First-principles data

We ran optB86b-vdW on TiIr (Cmmm, no. 65) and found that its volume is 14.8 A^3/atom. As measured, TiIr (P4/mmm) has a volume of 15.21 Å³/atom (diffraction).
We ran r2SCAN+SOC on Ba₂Hg (I4/mmm, no. 139) and found that its mean density of states in a window of roughly ±0.2 eV centred on EF is 0.951 states/eV per atom and its mean Fermi speed is 4.148 10⁵ m/s.
When In₂AlGaO₆ (Cm, no. 8) is calculated with AK13 (remark: doubtful), the directionally averaged hole effective mass (harmonic mean) is 1.921 m₀.
When RbPtO₆Cl (P312, no. 149) (+1% [0001] uniaxial strain) is calculated with PBEsol, the calculated VBM–CBM gap is 1.58 eV.
When ordered In₀.₄Al₀.₆P (I-4m2, no. 119) (at a pressure of 2 GPa) is calculated with PBEsol, the lowest ω_opt(Γ) (< 0 if imaginary) is 54.78 1/cm.
When Zr2AlSi2 (C2/c) is calculated with PBEsol, the bulk modulus B0 is 141 GPa.
When AgCu₂PSe₄ (I-42m, no. 121) is calculated with PET-MAD-S 1.6+D3(BJ) (machine-learned potential), the bulk modulus B0 is 65 GPa.
When IrSn (Cmcm, no. 63) is calculated with HSE06, the mean density of states in a window of roughly ±0.4 eV centred on EF is 0.308 states/eV per atom.
We ran PET-OMAD-S (machine-learned potential) on Ag₃Au₅ (Amm2, no. 38) and found that its vt (polycrystal) is 1.432 km/s and its Debye temperature from elastic constants is 188.0 K.
When Li3YSc2S3Te3 (P31m) is calculated with PBEsol, the directionally averaged hole effective mass (harmonic mean) is 0.319 m₀, the VRH shear modulus G is 14.37 GPa, the Hill-averaged Young's modulus is 38.85 GPa, the highest Γ-point phonon frequency of the simulation cell is 388.7 1/cm, the ΔH_mix relative to LiYSTe (P3m1) and LiScSTe (P3m1) is 4.322 meV/atom and the isotropic Poisson ratio (VRH) is 0.352.
We ran PBEsol on FrCsAgGaCl₆ (F-43m, no. 216) (remark: doubtful) and found that its direction-averaged optical dielectric constant is 4.238 and its n_avg (long-wavelength limit, mean over directions) is 2.059.
We ran HSE06 on AgCu₂AsO₄ (I-42m, no. 121) (remark: doubtful: it relaxed to a cell whose proportions differ from the given one's by over 8%) and found that its calculated VBM–CBM gap is 0.47 eV.
When MgLaAuGa (F-43m, no. 216) is calculated with HSE06, the bulk modulus B0 is 66 GPa.
We ran HSE06 on BaRh₆Si₄ (P-6m2, no. 187) and found that its calculated VBM–CBM gap is 0.00 eV.
When InGa₄P₄Sb (Cm, no. 8) is calculated with PBEsol+D3(BJ) (remark: doubtful: it includes the strain energy of another functional's geometry), the ΔH_mix relative to In₅P₄Sb (Cm) and Ga₅P₄Sb (Cm) is 6.530 meV/atom.
We ran PBEsol on In₃AlN₃As (Cm, no. 8) and found that its lowest ω_opt(Γ) (< 0 if imaginary) is 87.83 1/cm.
When TlScF₆ (R-3, no. 148) (+1.2% [0001] uniaxial strain) is calculated with HSE06, the calculated smallest direct gap is 6.282 eV.
We ran HSE06 on MgSe (Cm, no. 8) and found that its calculated VBM–CBM gap is 3.61 eV. Experimentally, MgSe (zinc blende, F-43m) has a band gap of 4.05 eV (300 K).
When Y₂Sc₂Sn₂N (I4/mmm, no. 139) is calculated with r2SCAN+SOC, the volume is 22.3 A^3/atom.
When TaO₂ (P4₂/mnm, no. 136) (lattice fixed to that of VO₂) is calculated with r2SCAN, the mean nearest-neighbour (NN) spacing is 1.873 Å and the average of the 6 shortest interatomic distances from the Ta site is 1.922 Å.
When Na₃IF₂ (P-3m1, no. 164) is calculated with HSE06, the lowest ω_opt(Γ) (< 0 if imaginary) is 63.82 1/cm.
We ran PBEsol on beta-MoSi2 (P6222) and found that its VRH shear modulus G is 159.1 GPa, its Hill-averaged Young's modulus is 385.0 GPa, its second-order elastic constant C11 is 435.6 GPa, its second-order elastic constant C12 is 80.70 GPa, its second-order elastic constant C13 is 130.5 GPa and its second-order elastic constant C33 is 441.8 GPa. When MoSi2 (I4/mmm) is measured, the Young's modulus is 421 GPa (ceramic). When MoSi2 (tetragonal, I4/mmm) is measured, the shear modulus is 166.5 GPa (about 96% dense, 6.041 g/cc).
When AgNS₃ (R3m, no. 160) is calculated with PET-OMat-S (machine-learned potential), the volume is 19.4 A^3/atom.
When AlB₄P₃As₂ (R3m, no. 160) is calculated with GFN1-xTB (tight binding), the volume is 14.1 A^3/atom.